tetragonal CrMn4Nb5 (space group P4/mmm, no. 123) / HSE06 / magnetic moment per atom: 0.10 μB per atom
M'-type GdO4Ta / HISS / magnetic moment per atom: 1.17 μB per atom [experimental value: GdO4Ta (C2/c): saturation moment per atom 1.147 μB (powder, saturating magnetisation at 2 K and 9 T)]
MnPtSe4 (space group C2/m), sheet, 1 layer / HSE06 (remark: not the ground state) / magnetic moment per atom: 0.50 μB per atom
tetragonal Co3Fe5(100) (space group I4/mmm, no. 139), 4.0 Å thick film / HISS (remark: doubtful: the cells may be in different spin or electronic states, so their differences needn't come from the stated change) / magnetic moment per atom: 2.63 μB per atom
Mn3Pt (space group Pm-3m), (111) surface, 8.3 Å film / PBEsol (remark: doubtful) / magnetic moment per atom: 0.11 μB per atom
cubic FeMnSnTa(110) (space group F-43m, no. 216), 6.4 Å thick film / r2SCAN / magnetic moment per atom: 1.26 μB per atom
tetragonal GeVY (space group P4/nmm, no. 129) / LDA / magnetic moment per atom: 0.00 μB per atom
cubic HfIr2Mn(110) (space group Fm-3m, no. 225), 6.7 Å thick film / r2SCAN+rVV10 / magnetic moment per atom: 1.09 μB per atom
orthorhombic AgCu5Ti4 (space group Cmmm, no. 65) / PBEsol / magnetic moment per atom: 0.17 μB per atom
CoPdNi (space group C2/m), (100) surface, 5.3 Å film / LDA+SOC / magnetic moment per atom: 0.97 μB per atom
Ni2Cu (space group C2/c), (110) surface, 10.7 Å film / HSE06 (remark: doubtful: the cells may be in different spin or electronic states, so their differences needn't come from the stated change) / magnetic moment per atom: 0.60 μB per atom
monoclinic Ge2NiPd2V(001) (space group P21/m, no. 11), 21.6 Å thick film / r2SCAN (remark: doubtful) / magnetic moment per atom: 0.15 μB per atom
rhombohedral Al4Co3(10-11) (space group R-3m, no. 166), 10.2 Å thick film / r2SCAN / magnetic moment per atom: 0.18 μB per atom
orthorhombic AlCrSe3 (space group Cmc21, no. 36), free-standing 2D crystal, 2 layers thick / HSE06 / magnetic moment per atom: 0.60 μB per atom
rhombohedral FeIr2Pd(11-20) (space group R-3m, no. 166), 6.7 Å thick film / HSE06 / magnetic moment per atom: 1.11 μB per atom
orthorhombic Fe2O6PbSn (space group Pmn21, no. 31) / r2SCAN (remark: not the ground state) / magnetic moment per atom: 1.00 μB per atom
orthorhombic FeHZr (space group Pmma, no. 51) / AM05 / magnetic moment per atom: 0.33 μB per atom
monoclinic F3InMn (space group C2/m, no. 12) / LDA+U (remark: not the ground state) / magnetic moment per atom: 1.00 μB per atom
orthorhombic Fe7Mn(100) (space group Cmmm, no. 65), 5.6 Å thick film / HSE06 / magnetic moment per atom: 3.10 μB per atom
orthorhombic Co6FeMn5 (space group Cmmm, no. 65) / r2SCAN+rVV10 / magnetic moment per atom: 2.10 μB per atom
rock salt NpS / OFR2 / magnetic moment per atom: 1.85 μB per atom
Fe8Pt (space group I4/mmm), (100) surface, 12.8 Å film / HSE06 / magnetic moment per atom: 2.68 μB per atom
orthorhombic Co5Cu2(100) (space group Immm, no. 71), 4.9 Å thick film / PBEsol / magnetic moment per atom: 1.27 μB per atom
K2MnCl4Br2 (space group I4/mmm), (101) surface, 5.7 Å film / PBEsol / magnetic moment per atom: 0.33 μB per atom